DFT results

In experiments on GaP (F-43m), the longitudinal speed of sound is 6.33 km/s, the transverse speed of sound is 3.75 km/s and the Debye temperature is 446 K (300 K).
Task: estimate the LDA result for zinc-blende GaP (F-43m).
Answer: longitudinal speed of sound in a polycrystal 6.245 km/s, transverse speed of sound in a polycrystal 3.648 km/s and elastic Debye temperature 445.9 K

Q: What does PBEsol+D3(BJ) give for Sn2SSe3 (P21/m) (remark: doubtful: it includes the strain energy of another functional's geometry)?
A: The energy of formation is -0.4 eV/atom.

Experiment gives GeS (orthorhombic layered, Pnma) an ionisation energy of 5.74 eV (XPS).
Q: What does HSE06@PBE give for a two-dimensional structure of alpha-GeS (3L)?
A: The ionization energy is 5.3 eV.

Task: estimate the PBEsol result for a substitutional Ag atom (Ag_Fe) in bcc Fe (#229) (1/32 substitution) (remark: doubtful).
Answer: net spin moment of the cell 66.14 μB

Task: estimate the rev-vdW-DF2 result for TaMoSSe3 (#156).
Answer: lattice constant a 3.343 Å and lattice constant c 12.78 Å

Q: What does PBEsol give for a (100) slab of CdAl2 (~7 Å slab cut parallel to {110} of the cubic parent structure, with Li occupying the outermost Cd sites)?
A: The density of states within about 0.2 eV of the Fermi level is 0.446 states/eV per atom.

Task: estimate the LDA result for a substitutional Sn impurity at the Zn site (Sn_Zn) in PdZnAl4 (#97) (1/4 substitution).
Answer: density of states within about 0.4 eV of the Fermi level 0.320 states/eV per atom

As measured, MoS1.5Se0.5 (alloy, P63/mmc) has an optical gap of 1.79 eV (1 layer, photoluminescence).
Q: What does PBE+D3(BJ) give for a neutral Se vacancy defect (Vac_Se) in ordered MoS1.5Se0.5 (#156) (supercell of 24 atoms)?
A: The computed widest gap near the Fermi level is 0.234 eV and the computed gap between filled and empty levels is 0.234 eV.

In the lab, bulk TiSi (Pnma) shows a band gap of 0 eV (metallic, no gap).
Q: What does PBEsol give for TiSi(010) surface (#65) (d_slab = 16.4 Å)?
A: The computed band gap is 0.0 eV.

Task: estimate the PBEsol result for MnP-type CrP(010) surface (d_slab = 7.5 Å) (remark: doubtful).
Answer: surface energy 2.5 J/m2

Q: What does MACE-MPA-0 (machine-learned potential) give for a two-dimensional structure of ordered W0.25Mo0.75S2 (#8) (1L nanosheet) (remark: doubtful: it includes the strain energy of another functional's geometry)?
A: The energy of formation is -0.9 eV/atom.

Task: estimate the r2SCAN+D3(BJ) result for a two-dimensional structure of ordered Sn0.5Ge0.5S2 (#88) (3L).
Answer: electron affinity 4.6 eV